First-principles data

HfZr3S8 (space group C222) / PET-OMAD-S (machine-learned potential) / formation energy: -1.5 eV/atom
La4Hf3O12 (space group R-3) / PBEsol / formation energy: -3.6 eV/atom
Ti2CGe MAX phase (space group P63/mmc) / rSCAN / density of states within about 0.4 eV of the Fermi level: 0.402 states/eV per atom
SnSSe (space group Cm), 2D form, 1L / PBE+rVV10L (remark: doubtful) / ionization energy: 6.2 eV
MnP-type rhodium monogermanide / PET-MAD-S 1.6 (machine-learned potential) / volume: 15 Å³/atom; vs expt.: volume = 15.01 Å³/atom (diffraction)
magnesium germanium nitride (space group R3m) / r²SCAN+D3(BJ) / calculated band gap: 0.7 eV; vs expt.: MgGeN2 (Pna21): band gap = 4.28 eV (film, optical transmittance)
SiGe (space group Imm2), Sb dopant on a Ge site (Sb_{Ge}), on 1 of 16 sublattice sites / AM05 (remark: doubtful: it includes the strain energy of another functional's geometry) / substitution energy: 0.8 eV
rock-salt GaN (space group Fm-3m), (001) surface, 10.6 Å film / PBE / work function: 4.7 eV; vs expt.: GaN (P63mc): work function = 4.1 eV
GeSiCSn (space group P3m1) / PBE / volume: 19 Å³/atom
Rb2ClI(110) surface (space group P4/mmm), d_slab = 11.7 Å / PBEsol / surface energy: 0.1 J/m2
InGaP2(110) surface (space group Pmn21), d_slab = 3.6 Å / r2SCAN / electron affinity: 4.4 eV
SnGeSSe(11-20) surface (space group R3m), d_slab = 6.0 Å / PBEsol / electron affinity: 4.1 eV